* Cs2KOsO6 (Pmn21): DFT-r2SCAN (remark: the magnetic order is undecided) largest atomic moment 0.80 μB, magnetisation 0.06 T, lead of parallel spins over the best other order 0.0 meV per magnetic atom
* lithium tungstate (Fd-3m), gap: HSE06, wavelength: 589, thickness: 500: an independent-particle absorption spectrum (r2SCAN, shifted to HSE06's gap) calculated height of the onset of absorption above the band gap 0.00 eV, spread of the onset of absorption between polarisations 0.00 eV, absorption coefficient at 589 nm 0.00 per μm, limiting solar efficiency of a film 500 nm thick 0.0 %, refractive index at 589 nm 1.96, birefringence at 589 nm 0.000; vs measured: Li2WO4 (R-3): refractive index 1.658 (powder, at 589 nm, in the basal plane, grain immersion)
* KAu2 (Fd-3m): DFT-PBE density 10.28 g/cm³, energy above competing phases 17 meV/atom, cohesive energy 2.62 eV/atom, states at Fermi level 0.30 per eV per atom
* Ti2MoCu2 (I4/mmm), element: H: DFT-r2SCAN mean binding energy of H in the voids 0.30 eV per atom, swelling on filling with H 7.5 %, H atoms taken up per formula unit 2, energy above rivals once filled with H 99 meV per atom, volume that each H atom adds 2.7 Å³
* SrAgSi (P-6m2): DFT-r2SCAN calculated band gap 0.00 eV
* Mn(BF4)F2 (P-1): r2SCAN+U+rVV10 density 3.18 g/cm³, energy above competing phases 12 meV/atom
* Pt2Be (Cmcm): DFT-r2SCAN volume 12.9 Å³/atom
* AgTiF5 (Imm2): DFT-r2SCAN energy of formation -2.93 eV/atom
* Sc5Ga3 (I4/mcm): DFT-r2SCAN energy of formation -0.59 eV/atom; vs measured: Sc5Ga3 (P63/mcm): formation enthalpy -475 kJ/mol (give or take 0.021, by high-temperature direct synthesis calorimetry)
* Gd3PbN (Pm-3m): DFT-r2SCAN energy of formation -1.06 eV/atom
* zirconia (I4/mmm): DFT-PBE volume 9.9 Å³/atom; vs measured: ZrO2 (P21/c): volume 11.73 Å³/atom (298 K, diffraction)
* ZnCo(OH)4 (Cm): r2SCAN+rVV10 volume 7.9 Å³/atom
* CeIrPb (P-62m): DFT-r2SCAN volume 22.9 Å³/atom
* lithium sulfate (Cmcm): DFT-HSE06 calculated least direct gap 8.63 eV
* Lu2N2(CN2)3 (P6/mmm): DFT-HSE06 calculated least direct gap 4.32 eV
* CaGe2F6 (Pmn21): DFT-PBE net moment 0.00 μB/atom